- cubic TaMnIrAl (#216), +1.5% [111] uniaxial strain: r2SCAN50 theoretical E_gap 3.5 eV
- tetragonal MgZn2O3 (#119), (110)-plane biaxial strain: -2.25%: PBEsol+D3 theoretical E_gap 1.5 eV [expt.: MgZn2O3 (alloy, P63mc): band gap 3.99 eV (film, optical transmission)]
- trigonal CsAgHfF6 (#149): LDA theoretical E_gap 3.1 eV
- monoclinic AlInGaBAs4 (#6), at 6 GPa: GGA-PBEsol theoretical E_gap 0.3 eV
- trigonal ordered Sn0.25Ge0.75Pb2 (#156): TASK theoretical E_gap 0.0 eV
- zinc-blende gallium phosphide: CAM-B3LYP theoretical E_gap 5.0 eV [expt.: band gap 2.27 eV (zincblende, 300 K)]
- trigonal AlAsSiS (#156): HSE06+D3 theoretical E_gap 1.9 eV
- InAl5PAs5 (Pmm2), at 2 GPa: GGA-PBEsol theoretical E_gap 1.2 eV